Computed values

Compound; Space group; System; experiment; Method; Result
CaSb2O4; C2/m; -; -; r2SCAN meta-GGA; ΔE_f -2.02 eV atom⁻¹
Y2Ge5; Immm; -; -; r2SCAN meta-GGA; net magnetic moment μ 0.00 μ_B/atom
OsSiTe; P21/c; -; -; r²SCANh; theoretical electronic band gap 1.19 eV
AuPd; I4_1/amd; -; -; r2SCAN meta-GGA; ΔE_f -0.11 eV atom⁻¹
TeS; P3121; -; -; HSE06 with spin-orbit coupling; "offset of the lowest direct bandgap above the fundamental bandgap (HSE06 hybrid functional with spin–orbit interaction) 0.33 eV; decrease in the HSE06 bandgap on including SOC 0.03 eV"
WPbBa2O6; C2/m; -; -; HSEsol; "theoretical minimum direct band gap 2.88 eV; theoretical E_g^SOC 2.50 eV; theoretical density 8.09 g/cm^3; energy relative to competing phases 69 meV per atom"
GaBiSe3; Ama2; -; -; r2SCAN meta-GGA; ion-clamped dielectric constant (r²SCAN) 8.37
SnAl2BeN4; Pmc2_1; -; -; HSEsol; net magnetic moment μ 0.00 μ_B/atom
Cu4Si4As4SeS3(010) surface; Cm; -; -; r2SCAN meta-GGA; E_surf 0.69 J m-2
YScNi2; Amm2; -; -; r2SCAN meta-GGA; mean atomic volume 18.2 Å³ per atom
Ti3Sc2O9; R-3c; -; -; HSE06 hybrid DFT; mean atomic volume 12.4 Å³ per atom
X2-YSO; C2/c; -; optical gap = 6.69 eV (8 K); HSE06 hybrid DFT; "theoretical minimum direct band gap 6.51 eV; theoretical E_g^SOC 6.51 eV"
Al7Mn4(001) surface; I4/mmm; slab: large; -; r2SCAN meta-GGA; "r2SCAN-calculated hydrogen adsorption energy ΔE_H -0.02 eV; r2SCAN-calculated nitrogen adsorption energy ΔE_N -0.94 eV; r²SCAN adsorption energy difference ΔE_H* − ΔE_N* 0.92 eV"
WTa11TiSi3B14; Pmmn; -; -; r2SCAN meta-GGA; theoretical electronic band gap 0.00 eV
Pb4AuPt3(10-10) surface; P-3m1; slab: large; -; RPBE; "ΔE_H (RPBE) -0.23 eV; ΔE_S (RPBE) -0.40 eV; hydrogen adsorption energy minus sulfur adsorption energy calculated with the RPBE functional 0.16 eV"
ScY3O6; Ia-3; -; -; HSE06 hybrid DFT; theoretical electronic band gap 5.37 eV
Al9Co2; P2_1/c; -; -; r2SCAN meta-GGA; "signed spin polarisation of the current (majority +, minority −) 0.00 %; smallest principal value of the plasma frequency tensor 2.41 eV; largest principal plasma frequency 3.85 eV; ρλ product 26.4 10⁻¹⁶ Ω m²; resistivity times electron mean free path along the axis where the product is smallest 18.4 10⁻¹⁶ Ω m²; (ρλ)_max (worst axis) 38.9 10⁻¹⁶ Ω m²"
Cu7Pt19Pd6; R32; -; -; r2SCAN meta-GGA; net magnetic moment μ 0.00 μ_B/atom
CoNiAl2; Fm-3m; -; -; r2SCAN meta-GGA; bulk modulus K 173 GPa
NbTaC2; P-6m2; -; -; r2SCAN meta-GGA; "theoretical density 11.09 g/cm^3; cohesive energy 7.96 eV atom⁻¹; total density of states (TDOS) at E_F 0.333 per eV per atom"
Al39Ti19Zr2(001) surface; Pmm2; -; -; r2SCAN meta-GGA; E_surf 1.58 J m-2
Sc2ZrWOs4; P4/mmm; -; -; r2SCAN meta-GGA; bulk modulus K 234 GPa
GaZnLiAs2; I2_12_12_1; -; -; r²SCAN+rVV10; net magnetic moment μ 0.00 μ_B/atom
L12 titanium trialuminide; Pm-3m; -; -; r2SCAN meta-GGA; "signed spin polarisation of the current (majority +, minority −) 0.00 %; smallest principal value of the plasma frequency tensor 6.05 eV; largest principal plasma frequency 6.05 eV; ρλ product 9.4 10⁻¹⁶ Ω m²; resistivity times electron mean free path along the axis where the product is smallest 9.4 10⁻¹⁶ Ω m²; (ρλ)_max (worst axis) 9.4 10⁻¹⁶ Ω m²"